1. half-Heusler VRuSb, compare: mixture: PBEsol V_PBEsol 17.75 Å^3/atom, PBEsol formation energy -0.204 eV/atom
2. BaSrZnP2 (Cmc2_1, #36): r²SCAN+rVV10 density ρ 4.41 g/cm³, energy relative to competing phases -5 meV per atom, crystal binding energy relative to isolated atoms 3.71 eV/atom
3. Al4SiC4 (Pnma, #62), temperature: 900, bands: hse06, carriers: holes, doping: 19: r²SCAN's bands fitted to HSE06's (with spin-orbit coupling) E_CBM − E_VBM of the bands used (HSE06+SOC) 2.04 eV
4. inverse Heusler Co2FeAl (F-43m, #216): r2SCAN average volume per atom 12 Å^3/atom
5. CdAlON (Pmc2_1, #26): HSE06 computed Eg (direct) 2.73 eV
6. TlIn2GaTe4 (I222, #23), (011)-oriented surface: r2SCAN (remark: may be polar) surface energy 0.4 J/m^2
7. MgCdSn2P4 (I-4): r²SCAN, on the structure from HSEsol, of the electrons alone, at long wavelengths index of refraction computed with r²SCAN 3.007, r2SCAN birefringence 0.051
8. Nb2Se (P4/nmm, #129): vdW-DF3-opt2 average volume per atom 19 Å^3/atom; vs lab value: Nb2Se (C2/m): volume = 18.51 Å³/atom (diffraction)